Computed values

r²SCAN predicts that tetragonal RuNiSrGe<sub>2</sub> (I-4m2) (-1.6% (100) biaxial strain) has a density of states within about 0.2 eV of the Fermi level of 0.334 states/eV per atom, an energy relative to the unstrained cell of 4.762 meV/atom and a mean in-plane stress, positive in tension of -2.445 GPa.

AM05 predicts that tetragonal Li<sub>4</sub>Cl<sub>2</sub>IBr (I-4) (remark: doubtful) has a hole mass (harmonic mean over directions) of 2.009 m_e.

LDA predicts that hexagonal NbZrP<sub>2</sub> (P-6m2) (pressurized to 5 GPa) has a density of states within about 0.2 eV of the Fermi level of 0.607 states/eV per atom and a mean Fermi velocity of 3.695 10⁵ m/s.

HSE06 gives AgCuS (Cmcm) (-3% biaxial strain in the (001) plane, other dimensions held) a calculated smallest direct gap of 0.744 eV. Experimentally, unstrained AgCuS (room-temperature orthorhombic (beta), Cmc21) has a band gap of 1.25 eV (powder, 300 K, diffuse reflectance).

PET-MAD-S 1.6 (machine-learned potential) predicts that orthorhombic BiAsTe (Pnma) has a shear modulus (Hill average) of 16.73 GPa, a Young's modulus (Hill average) of 39.97 GPa, a Poisson's ratio (Hill average) of 0.194, a longitudinal speed of sound in a polycrystal of 2.470 km/s, a transverse speed of sound in a polycrystal of 1.522 km/s and an elastic Debye temperature of 158.2 K.

OFR2 predicts that rutile ruthenia (under +4.5% shear between [100] and [001]) has a density of states within about 0.2 eV of the Fermi level of 0.555 states/eV per atom, an energy relative to the unstrained cell of 7.442 meV/atom and a shear stress of 5.132 GPa.

r²SCAN predicts that hexagonal PbYbLi (P-6m2) has a density of states within about 0.2 eV of the Fermi level of 0.329 states/eV per atom.

HSE06 gives L12 FePd3 (Pm-3m) a density of states within about 0.2 eV of the Fermi level of 0.342 states/eV per atom, a spin polarisation near the Fermi level of -37.36 % and a largest spin moment on one atom of 3.755 μB. Experiment gives it an ordered moment of 2.73 μB (ordered AuCu3 type, for Fe).

PBEsol predicts that orthorhombic Ni<sub>3</sub>CoRu<sub>4</sub> (Imm2) (pressurized to 5 GPa) has a net moment of 0.13 μB/atom.

HSE06 gives tetragonal SnIr<sub>2</sub>B<sub>2</sub> (I4/mmm) a calculated band gap of 0.00 eV.

TPSS predicts that tetragonal gold (I4/mmm) has a density of states within about 0.2 eV of the Fermi level of 0.284 states/eV per atom and a mean Fermi velocity of 13.79 10⁵ m/s.

LDA gives stannite-type copper cadmium tin selenide a volume of 23.4 Å³/atom. When it is measured, the volume is 24.26 Å³/atom (diffraction).

MACE-MPA-0 (machine-learned potential) gives trigonal RuAgCsCl<sub>6</sub> (P312) an elastic constant C44 of 5.20 GPa, a Poisson's ratio (Hill average) of 0.352, a longitudinal speed of sound in a polycrystal of 2.418 km/s, a transverse speed of sound in a polycrystal of 1.155 km/s and an elastic Debye temperature of 118.7 K.

SevenNet-0 (machine-learned potential) gives Ti9Cd3CN2 (P-3m1) an energy of formation of -0.71 eV/atom.

r²SCAN predicts that Cd6HgSe7 (R3m) has an energy of formation of -0.68 eV/atom.

PBEsol predicts that cubic PbSr<sub>3</sub>O<sub>4</sub> (Pm-3m) has a volume of 16.9 Å³/atom.